First-principles data

trigonal GeSiC (P3m1) by PET-OMat-S (machine-learned potential) -> ΔHf 0.4 eV/atom
tetragonal HfWTe₈ (P422) by PET-OMat-S (machine-learned potential) -> ΔHf -0.2 eV/atom
monoclinic TaSnS₂Se₂ (Pm), two-dimensional crystal, 1 layer by DFT-LDA (remark: doubtful: it includes the strain energy of another functional's geometry) -> ΔHf -0.6 eV/atom
orthorhombic Al₂NP (Pmc2₁) by r²SCAN -> ΔHf -1.0 eV/atom
orthorhombic La₃Pt₃InGa₂ (Amm2) by PET-MAD-S 1.6 (machine-learned potential) -> ΔHf -1.1 eV/atom
2H-WSSe, two-dimensional crystal, 1 layer by vdW-DF-cx -> ΔHf -0.7 eV/atom
cubic Mg₃Bi (Pm3̄m) by PBE+D3(BJ) (remark: doubtful: it includes the strain energy of another functional's geometry) -> ΔHf -0.1 eV/atom
Ge2SiN4 (R3m) by vdW-DF-C09 -> ΔHf -0.6 eV/atom
trigonal In₂AlP₃ (P3̄m1) by r²SCAN (remark: doubtful: it includes the strain energy of another functional's geometry) -> ΔHf -0.2 eV/atom
orthorhombic AuIn₂AgSn (Amm2) by r²SCAN (remark: doubtful: it includes the strain energy of another functional's geometry) -> ΔHf 0.0 eV/atom
HfZrSiGeO8 (I-4m2) by r²SCAN (remark: doubtful: it includes the strain energy of another functional's geometry) -> ΔHf -3.1 eV/atom
monoclinic Nb₂AsN (Pc) by r²SCAN -> ΔHf -0.7 eV/atom
monoclinic Zr₃NbMo₂N₆ (Cm) by r²SCAN -> ΔHf -1.2 eV/atom
rhombohedral GaAlO₃ (R3c) by PBE+D3(BJ) (remark: doubtful: it includes the strain energy of another functional's geometry) -> ΔHf -2.5 eV/atom
Nb4TiN5 (I4/mmm) by PET-MAD-S 1.6 (machine-learned potential) -> ΔHf -1.3 eV/atom
orthorhombic WGeSi (Cmmm) by GGA-PBE -> ΔHf -0.1 eV/atom
K2PdBr4 (P4/mmm) by GGA-PBEsol -> ΔHf -1.3 eV/atom; vs experimental value: formation enthalpy = -938.1 kJ/mol, or -1.389 eV/atom (298.15 K, National Bureau of Standards selected thermochemical value)
vulcanite CuTe (Pmmn), sheet, 1 layer by rVV10 -> ΔHf 0.1 eV/atom
monoclinic SnGeSiN₄ (P2₁/m) by GGA-PBE (remark: doubtful: it includes the strain energy of another functional's geometry) -> ΔHf -0.2 eV/atom
Cs3P2Cl9 (P-3m1) by SevenNet-0 (machine-learned potential) -> ΔHf -1.3 eV/atom
tetragonal Hf₄CN₂ (I4/mmm) by DFT-LDA -> ΔHf -1.5 eV/atom
rhombohedral V₃BiSb (R3̄m) by SCAN (remark: doubtful: it includes the strain energy of another functional's geometry) -> ΔHf 0.0 eV/atom
orthorhombic Nb₂SnWS₄Se₄ (Pmm2) by PBE+D3(BJ) -> ΔHf -0.7 eV/atom
monoclinic Nb₄S₃Se₄Te (Cm) by rev-vdW-DF2 -> ΔHf -0.9 eV/atom
orthorhombic MoSeTe (Pnma) by r²SCAN+D3(BJ)-ATM -> ΔHf -0.5 eV/atom
2H-CdI₂ by PBE+D3(BJ) -> ΔHf -0.9 eV/atom; vs experimental value: formation enthalpy = -203 kJ/mol (CdI2 type)
monoclinic Mg₉ZnCd₂O₁₂ (C2/m) by vdW-DF (remark: doubtful: it includes the strain energy of another functional's geometry) -> ΔHf -2.6 eV/atom
trigonal Pb₃Sn₂GeP₆ (P31m) by r²SCAN (remark: doubtful: it includes the strain energy of another functional's geometry) -> ΔHf 0.0 eV/atom
NbMoCo2Si2 (Pmn21) by WC (remark: doubtful: it includes the strain energy of another functional's geometry) -> ΔHf -0.6 eV/atom
MoSSe (P-3m1) by r²SCAN+D3(BJ) -> ΔHf -0.9 eV/atom
rhombohedral KLiTa₂O₆ (R3) by r²SCAN -> ΔHf -2.9 eV/atom
ZrWSi (Ima2) by PW91 (remark: doubtful: it includes the strain energy of another functional's geometry) -> ΔHf -0.4 eV/atom